Simulation summary

Stillinger-Weber (force field) run on ZnSe (P3m1), +2% biaxial strain in the (0001) plane finished: volume = 23 Å3/atom [experimental value: unstrained ZnSe (F-43m): volume = 22.76 Å³/atom (diffraction)]
PET-MAD-S 1.6 (machine-learned potential) run on hexagonal MgZnO2 (P6_3mc), at 1.5 GPa finished: volume = 12 Å3/atom
HSE06 run on Ru2CoPtNi2Al6 (I4mm) finished: volume = 13 Å3/atom
HSE06 run on FrCs3Br4 (Cmmm) finished: volume = 50 Å3/atom
PBEsol run on hexagonal YPd2Al (P6_3/mmc), at 12 GPa finished: volume = 17 Å3/atom
HSE06 run on K2NaCaF6 (Fm-3m), at 6 GPa finished: volume = 15 Å3/atom
LDA run on hexagonal Ca3NBi (P6_3/mmc) finished: volume = 23 Å3/atom [experimental value: Ca3NBi (Pm-3m): volume = 23.36 Å³/atom (diffraction)]
PBEsol+D3(BJ) run on monoclinic Cs2SrMg2S4 (C2/m), +0.8% (001) biaxial strain finished: volume = 28 Å3/atom
rVV10 run on orthorhombic InSbS3 (Cmc2_1), -2.4% axial strain in the [010] direction finished: volume = 24 Å3/atom
BEEF-vdW run on NbW2S4Te2 (Cm), at 4.5 GPa finished: volume = 20 Å3/atom
EAM (force field) run on tetragonal Ti4W (I4/m) finished: volume = 17 Å3/atom
r2SCAN+rVV10 run on orthorhombic Cd4MnSe2Te3 (Imm2) (remark: not the ground state) finished: volume = 31 Å3/atom
optPBE-vdW run on Cs2Be2Br3Cl3 (P1) finished: volume = 31 Å3/atom
r2SCAN run on Ta2Nb3VAsP5 (Cm) finished: volume = 16 Å3/atom
optPBE-vdW run on tetragonal TaAgPtPd (I-4m2) finished: volume = 16 Å3/atom
PBEsol run on RhPdAs (P4/nmm) finished: volume = 15 Å3/atom